DFT results

LiRhSi (P63/mmc) | r2SCAN meta-GGA | ΔHf: -0.62 eV atom⁻¹
BaPbF6 (R-3m) | r2SCAN meta-GGA | ρ: 6.00 g/cm^3 | formation energy with respect to competing phases: 12 meV atom⁻¹ | cohesive energy per atom: 4.22 eV atom⁻¹
LiCr2O4 (C2/m) | r2SCAN meta-GGA (remark: the magnetic order is undecided) | net magnetization: 0.71 μB per atom
NiRh2O4 (Fd-3m) | DFT (PBE) | maximum on-site magnetic moment: 1.28 μB | magnetic polarization J: 0.30 T | magnitude of the spin polarisation of the Fermi-level density of states: 100 % | ferromagnetic stabilization energy relative to the lowest competing magnetic order: 50 meV per magnetic atom
Ge2MnNa2Se6 (I4/mcm) | HSE06 hybrid DFT | theoretical direct gap Eg^dir: 2.39 eV
CoMn3Te4 (P-42m) | r2SCAN+rVV10 | volume per atom: 28.1 A^3/atom
NaIrAl2 (Fm-3m) | r2SCAN meta-GGA | modulus of rigidity (G): 53 GPa | Young's modulus: 140 GPa
cobalt trifluoride (CoF3) (Cmmm) | r2SCAN+U fit to orders, Monte Carlo | T_N from exchange constants fitted to spin-configuration energies: 621 K [experimental value: CoF3 (R-3c): Néel temperature 460 K (Mössbauer spectroscopy)]
FLiMo2S4 (R-3m) | HSE06 hybrid DFT | theoretical Eg: 1.52 eV
As2Ca2Mn (P42/mcm) | r2SCAN meta-GGA | ΔHf: -1.12 eV atom⁻¹
GdNi2P2 (I4/mmm) | r2SCAN meta-GGA | ΔHf: -1.07 eV atom⁻¹
H2MnPd (P4/mmm) | r2SCAN meta-GGA | ΔHf: -0.08 eV atom⁻¹
barium copper sulfur fluoride (BaCuSF) (P4/nmm) | DFT (PBE) | ΔHf: -2.05 eV atom⁻¹
Ba2F6LiNa (Fm-3m) | r2SCAN0 | net magnetization: 0.00 μB per atom
O6Pt3Zn (Cmmm) | HSE06 hybrid DFT | theoretical direct gap Eg^dir: 1.28 eV
AgO3Rh (Im-3) | DFT (PBE) | net magnetization: 0.10 μB per atom
BBeCo3Ta (P6/mmm) | r2SCAN meta-GGA | ΔHf: -0.23 eV atom⁻¹
TiReF8 (Cmmm) | HSE06 hybrid DFT | theoretical Eg: 2.01 eV
CoF6Pt (R-3) | HSE06 hybrid DFT | maximum on-site magnetic moment: 2.66 μB | magnetic polarization J: 0.34 T | ferromagnetic stabilization energy relative to the lowest competing magnetic order: 0.0 meV per magnetic atom
CsBe4AsP2 (P4/mmm) | r2SCAN+rVV10 | ρ: 3.63 g/cm^3 | cohesive energy per atom: 3.73 eV atom⁻¹
Mn2TiO5 (Cmc21) | r2SCAN+U | maximum on-site magnetic moment: 3.35 μB | magnetic polarization J: 1.01 T | ferromagnetic stabilization energy relative to the lowest competing magnetic order: 3 meV per magnetic atom
bismuth dioxide (BiO2) (C2/c) | r2SCAN+D4 | volume per atom: 14.2 A^3/atom [experimental value: volume 13.98 Å³/atom (diffraction)]
Hf3Ni4Ge4 (Immm) | r2SCAN meta-GGA | ΔHf: -0.69 eV atom⁻¹
NaCoGeO4 (P2/m) | r2SCAN meta-GGA | theoretical Eg: 2.01 eV